Computed values

Experimentally, C6H16O14 (P-1) at ambient pressure has a volume of 7.50 Å³/atom (295 K, diffraction). rVV10 predicts that C6H16O14 (space group P-1, no. 2) (at 0.5 GPa) has a mean atomic volume of 7 A^3/atom.
PET-OMat-S (machine-learned potential) gives orthorhombic magnesium silicon nitride (space group Pna2_1, no. 33) (-0.8% uniaxial strain along [001]) a mean atomic volume of 11 A^3/atom.
In experiments on SiO2 (P63/mmc), the volume is 15.23 Å³/atom (diffraction). non-SCC DFTB (tight binding) gives high tridymite (silica) a mean atomic volume of 16 A^3/atom.
MACE-MPA-0+D3(BJ) (machine-learned potential) predicts that Ga2SeS (space group P21/m) has a mean atomic volume of 24 A^3/atom.
r2SCAN meta-GGA gives AlB2N2P (space group P3m1) (at 2 GPa) a mean atomic volume of 9 A^3/atom.
HSE06 hybrid DFT gives NiAs-type beryllium selenide a mean atomic volume of 15 A^3/atom.
r2SCAN+rVV10 gives Te2Se (space group P6_3mc, no. 186) (+1.5% uniaxial strain along [0001]) a mean atomic volume of 31 A^3/atom.
r2SCAN+D3(BJ)-ATM predicts that IrTi5 (space group C2/m, no. 12) has a mean atomic volume of 16 A^3/atom.
HSE06 hybrid DFT gives RbBeSb (space group P63/mmc) a mean atomic volume of 30 A^3/atom.
DFT (PBEsol) predicts that SnSi3O8 (space group Immm, no. 71) has a mean atomic volume of 9 A^3/atom.
GAM predicts that Ga2Al4P3As3 (space group P3m1) has a mean atomic volume of 22 A^3/atom.
DFT (PBEsol) gives FeSn2Te2F2 (space group P-4m2, no. 115) a mean atomic volume of 21 A^3/atom.
r2SCAN meta-GGA gives AlZn3ScO6 (space group R3m, no. 160) (-2.25% biaxial strain in the (11-20) plane) a mean atomic volume of 11 A^3/atom.
In the lab, unstrained YN (Fm-3m) shows a volume of 14.65 Å³/atom (diffraction). r2SCAN meta-GGA gives rocksalt yttrium nitride (space group Fm-3m, no. 225) (+1.6% biaxial strain in the (110) plane) a mean atomic volume of 15 A^3/atom.
r2SCAN meta-GGA predicts that GaNa2I3 (space group C2/m, no. 12) (C2/m order) has a mean atomic volume of 35 A^3/atom.
MACE-MPA-0 (machine-learned potential) predicts that Mo2Ta4ZrHfC6 (space group Pm, no. 6) (-1.5% biaxial strain in the (010) plane) has a mean atomic volume of 12 A^3/atom.
When PtCaO3 (Cmcm) is measured, the volume is 11.40 Å³/atom (diffraction). MACE-MPA-0 (machine-learned potential) predicts that PtCaO3 (space group P6_3/mmc, no. 194) has a mean atomic volume of 14 A^3/atom.
r2SCAN+rVV10 predicts that ScGe2BiS5 (space group R3m, no. 160) has a mean atomic volume of 23 A^3/atom.
When AgNCO (P21/m) at ambient pressure is measured, the volume is 14.89 Å³/atom (diffraction). SevenNet-l3i5+D3(BJ) (machine-learned potential) predicts that AgNCO (space group P2_1/m, no. 11) (at 4.5 GPa) has a mean atomic volume of 13 A^3/atom.
HSE06 hybrid DFT predicts that Cu4AgPt3 (space group Pmm2, no. 25) (-1% uniaxial strain along [010]) has a mean atomic volume of 14 A^3/atom.
r2SCAN meta-GGA gives MgAuY2 (space group Fm-3m, no. 225) (-2% biaxial strain in the (111) plane) a mean atomic volume of 24 A^3/atom.
DFT (PBEsol) gives Mg2Au3Ag4 (space group C2/m) (at 10 GPa) a mean atomic volume of 16 A^3/atom.
DFT (PBEsol) gives Hf2Si (space group I4/mcm) a mean atomic volume of 18 A^3/atom.
r2SCAN+D3(BJ)-ATM gives Hf4C3O (space group R-3m, no. 166) a mean atomic volume of 12 A^3/atom.
r2SCAN meta-GGA predicts that Ge6SSe2Te3 (space group C2/m, no. 12) (at 0.5 GPa) has a mean atomic volume of 24 A^3/atom.
TM predicts that Al2NP (space group R3m, no. 160) (at 2 GPa) has a mean atomic volume of 15 A^3/atom.
SevenNet-l3i5+D3(BJ) (machine-learned potential) predicts that BeCd5S3Te3 (space group Cm, no. 8) has a mean atomic volume of 27 A^3/atom.
SevenNet-l3i5 (machine-learned potential) predicts that Ti2Al2O7 (space group C2/c, no. 15) (remark: doubtful: it relaxed to a cell whose proportions differ from the given one's by over 8%) has a mean atomic volume of 13 A^3/atom.
PET-MAD-S 1.6 (machine-learned potential) gives Ti5ScN6 (space group C2/m, no. 12) (at 4 GPa) a mean atomic volume of 10 A^3/atom.
DFT (PBEsol) predicts that BiAsSe (space group Pnma, no. 62) has a mean atomic volume of 25 A^3/atom.
DFT (PBEsol) predicts that CrB-type scandium monosilicide (at 8 GPa) has a mean atomic volume of 17 A^3/atom.
DFT (PBEsol) predicts that PdSiTe (space group Pca2_1, no. 29) (+3% biaxial strain in the (100) plane) has a mean atomic volume of 20 A^3/atom.